Computed values

compound  space group  case  theory  remark  result  experiment
monoclinic AuIr2CoY2  C2/m  -  PBEsol+DMFT  -  largest persistent d-electron local moment in the paramagnet 0.980 μB; largest instantaneous d-shell magnetic moment 1.657 μB; quasiparticle mass enhancement 1.863  -
cubic WCs2I6  Fm-3m  -  DFT-PBEsol  -  crystal density 5.668 g cm⁻³; average nearest-neighbor distance ⟨d_NN⟩ 3.005 Å; a-axis length 11.24 Å; ⟨d_NN⟩ (W site, 6-fold coordination) 2.728 Å  a = 11.424 Å (single crystal, 296 K, single-crystal X-ray diffraction)
orthorhombic Ti2BaO5  Pnma  [010] axis strained by +1.6%, remaining dimensions unchanged  DFT-PBEsol  -  E(ε) − E(0) 2.299 meV atom⁻¹; σ_uniaxial (tensile > 0) 3.730 GPa  -
monoclinic AlPd3PtIr3  C2/c  -  DFT-PBEsol  -  ⟨d_NN⟩ (Ir site, 12-fold coordination) 2.719 Å  -
PdNi2  P-3m1  -  DFT (LDA)  doubtful  magneto-crystalline anisotropy energy per atom (positive values indicate an easy axis) 0.097 meV atom⁻¹; magneto-crystalline anisotropy energy (MAE) per volume (positive values favour an easy axis) 1.298 MJ/m³  -
tetragonal AlSrBa2O  P4/mmm  with the lattice vectors of Ba2SrInO  MS-PBEl  -  electronic DOS in a window of about ±0.2 eV centered on the Fermi energy 0.688 states/eV per atom  -
orthorhombic ordered In0.6Al0.4Sb0.4As0.6  Imm2  -  DFT-r2SCAN  -  reciprocal of the direction-averaged inverse hole effective mass 0.095 m_0  -
hexagonal InNi3  P6_3/mmc  -  DFT-r2SCAN  -  net magnetic moment μ 0.2 μB per atom  -
orthorhombic C6H2Br2N2O  P2_12_12_1  -  BLYP+D3(BJ)  -  average electron effective mass 4.55 m_0  -
orthorhombic CuAgSrBaO4  Pmmm  +1.2% shear deformation between [100] and [001]  DFT-r2SCAN  -  electronic DOS in a window of about ±0.2 eV centered on the Fermi energy 0.158 states/eV per atom; E(ε) − E(0) 0.269 meV atom⁻¹; shear stress σ_s 0.489 GPa  -
HfTiW2Si2  Amm2  -  DFT-HSE06  -  enthalpy of formation -0.2 eV per atom  -
monoclinic InLaSr2Te4  P2/m  -  DFT-PBEsol  -  enthalpy of formation -1.3 eV per atom  -
orthorhombic CaSe2  Pna2_1  -  DFT-HSE06  -  crystal density 4.143 g cm⁻³; average nearest-neighbor distance ⟨d_NN⟩ 2.602 Å; a-axis length 8.895 Å; b-axis length 4.577 Å; lattice parameter c 7.797 Å; average distance from the Se site to the atoms in its nearest-neighbour shell 2.424 Å  -
hexagonal NbKS2  P-6m2  -  vdW-DF-C09  -  lowest q = 0 optical phonon frequency ν_opt (minus sign if imaginary) 123.3 1/cm  -
NbVO5  Cc  +3% uniaxial strain along [010]  DFT-r2SCAN  -  cell volume per atom 11 Å³ per atom  -
tetragonal CrW2TiN2  P4mm  -  MACE-MPA-0 (machine-learned potential)  -  enthalpy of formation -0.7 eV per atom  -
Mn4GaAl3  Pmmm  no spin  r²SCAN+rVV10  -  electronic DOS in a window of about ±0.4 eV centered on the Fermi energy 1.759 states/eV per atom  -
monoclinic AsCl5  C2/m  -  TASK  -  average electron effective mass 0.76 m_0  -
tetragonal Y4La4Ba  I4/mmm  -  PET-OMat-S (machine-learned potential)  -  stiffness matrix element C44 18.22 GPa; ν_H 0.294; longitudinal sound velocity v_l (polycrystalline) 2.773 km s⁻¹; transverse sound velocity v_t of the polycrystalline aggregate 1.498 km s⁻¹; Debye temperature derived from elastic moduli 149.5 K  -
orthorhombic TiSSe  I2_12_12_1  ε_[010] = -1%, uniaxial  DFT-r2SCAN  -  average electron effective mass 1.20 m_0  -
HfGeN2O  Cc  -  DFT-HSE06  -  calculated band gap 4.8 eV  -
monoclinic PbBa4SeI2  P2/m  -4.5% equibiaxial strain in (001)  DFT-PBEsol  -  cell volume per atom 40 Å³ per atom  -
tetragonal Ga3NbZr4  I4/mmm  -  DFT-PBEsol  -  electronic DOS in a window of about ±0.2 eV centered on the Fermi energy 0.377 states/eV per atom  -
Sn3SeTe2  C2/c  -2.4% biaxial strain in the (001) plane  DFT-r2SCAN  -  maximum first-shell Sn–neighbour separation r_max 3.206 Å; perpendicular strain ε_⊥ along the (001) normal 2.529 %  -